crystal & symmetry & system & method & remark & result & experiment \\
\hline
InGaAl2O6 & Cm & +4.5% biaxial strain in the (100) plane & revPBE & doubtful & harmonic mean of the directional hole effective masses 3.051 mₑ & - \\
NaLa2VO6 & C2/m & - & r2SCAN & - & total magnetic moment per atom 0.00 μB/atom & - \\
Sr$_{2}$CaO$_{3}$ & P$\bar{3}$m1, trigonal & +2.4% biaxial (0001) strain at constant perpendicular cell length & SevenNet-0 (machine-learned potential) & - & strain energy 11.91 meV/atom; ⟨σ$_{∥}$⟩ (tension positive) 4.636 GPa & - \\
In2Ga2Se3Te & - & sheet, +3% biaxial strain in its plane & r2SCAN & doubtful & ionization energy 5.78 eV & - \\
ordered Ga$_{1.5}$Al$_{0.5}$S$_{3}$ & Cm, monoclinic & - & SevenNet-0 (machine-learned potential) & - & frequency of the lowest Γ-point optical mode (negative values denote imaginary frequencies) 54.50 1/cm & - \\
ordered Sr$_{0.5}$Ca$_{0.5}$RuO$_{3}$ & I$\bar{4}$2m, tetragonal & - & optB88-vdW & - & total magnetic moment per atom 0.36 μB/atom & - \\
Ni & Fm$\bar{3}$m, cubic & - & LDA & - & volume 10.1 A^3/atom & volume = 10.94 Å³/atom (293 K, diffraction) \\
MnCoNi$_{2}$ & Pmmm, orthorhombic & - & SevenNet-0 (machine-learned potential) & - & bulk elastic modulus 131 GPa & - \\